First-principles data

Crystal, Symmetry, Method, Volume [Å³ per atom], lab value
Li2Ga, "Cmcm, #63", r2SCAN meta-GGA, 15.3, volume 15.83 Å³/atom (diffraction)
Ca3La2Ir3O12, "P-62m, #189", DFT (PBE), 13.1, -
AgSc2AsTe2, "P-3m1, #164", r2SCAN meta-GGA, 24.5, -
B2Se3Cl3, "P6/m, #175", r²SCAN+rVV10, 28.9, -
K2NiF4-type K2MgF4, -, r²SCAN+rVV10, 14.4, -
In2Te3, "Cc, #9", r²SCAN+rVV10, 35.9, In2Te3 (F-43m): volume 35.18 Å³/atom (diffraction)
Mn2Co3NiGe2, Pn-3m, r2SCAN meta-GGA, 11.8, -
ordered Hf0.5Zr0.5Ge2, "Amm2, #38", r2SCAN meta-GGA, 18.0, -
ZnWO4, F-43m, DFT (PBE), 26.5, "ZnWO4 (P2/c): volume 11.07 Å³/atom (293 K, diffraction)"
SrCu2O3, I41/amd, r²SCAN+rVV10, 13.7, -
BaAl2O4, "R-3, #148", r2SCAN meta-GGA, 17.7, BaAl2O4 (P6322): volume 14.88 Å³/atom (diffraction)
Hg3Te2Cl2, "I2_13, #199", r²SCAN+D3, 29.2, volume 29.01 Å³/atom (diffraction)
Cs2NiO2, "I4/mmm, #139", r2SCAN meta-GGA, 26.3, -
BaPb2P2, "P6_3/mmc, #194", rev-vdW-DF2, 33.3, -
KSbP2S6, "P2_1, #4", r²SCAN+rVV10, 24.4, "volume 24.63 Å³/atom (293 K, diffraction)"
CsAgCl3, "I4/mmm, #139", DFT (PBE), 30.2, volume 28.23 Å³/atom (diffraction)
Gd2ReO5, "P4/n, #85", r2SCAN meta-GGA, 13.1, volume 13.13 Å³/atom (diffraction)
LiNi2F6, "R3, #146", r²SCAN+U, 10.7, -
Ba10Tb6O15I8, "Pmmm, #47", r²SCAN+rVV10, 27.7, -
PdICl, Pc, r²SCAN+rVV10, 26.8, -
BiCu3I6, "P-31m, #162", r²SCAN+rVV10, 32.4, -
MgSnAsP, Pna21, r2SCAN meta-GGA, 26.3, -
ScRu4Si3, "Im-3m, #229", r2SCAN meta-GGA, 13.1, -
LiZn2BO4, "Pmn2_1, #31", r2SCAN meta-GGA, 9.5, -
Ni4PdPt, C2/m, r2SCAN meta-GGA, 12.2, -
La2CoGaO6, "P2_1/m, #11", r²SCAN+U, 11.4, -
CsZnBi, "P6_3/mmc, #194", r²SCAN+rVV10, 38.2, -
BeF2, "I-42d, #122", DFT (PBE), 13.8, BeF2 (P6222): volume 12.43 Å³/atom (diffraction)
Sc3BeZn2Al3, "C2/m, #12", r2SCAN meta-GGA, 16.7, -
CsAgSiCl6, "P2_1, #4", r²SCAN+rVV10, 28.0, -
TlNbF6, "Fm-3m, #225", r²SCAN+U, 26.1, -
K2CaZnF6, "Fm-3m, #225", r2SCAN meta-GGA, 15.1, -